HSE06 gives Ba2AlSe3 (C2/m, No. 12) a calculated band gap of 2.02 eV.
HSE06 predicts that GaAlIr2Te8 (P2, No. 3) has a calculated band gap of 0.00 eV.
HSE06 gives AgMoO2(AsO4) (Pna21, No. 33) a calculated band gap of 3.27 eV.
r2SCAN0 gives SnO2 (C2/m, No. 12) a calculated band gap of 4.44 eV. Experimentally, SnO2 (rutile, P42/mnm) has a band gap of 3.8 eV (powder, UV-vis-NIR diffuse reflectance).
HSE06 gives Mg9Zn2O10(OH)F (P2/m, No. 10) a calculated band gap of 5.37 eV.
HSE06 gives ordered Ge0.5Si0.5 (Pnma, No. 62) a calculated band gap of 0.83 eV. As measured, Ge0.5Si0.5 (alloy, amorphous) has an optical gap of 1.45 eV (film, hydrogenated a-Si,Ge:H, about 50 at.% Ge, glow discharge, Tauc plot).
HSE06 predicts that As2Te3 (P21/c, No. 14) has a calculated band gap of 1.10 eV. Experimentally, it has a band gap of 1.0 eV.
r2SCAN predicts that Sc2Si2S7 (C2, No. 5) has a calculated band gap of 1.82 eV.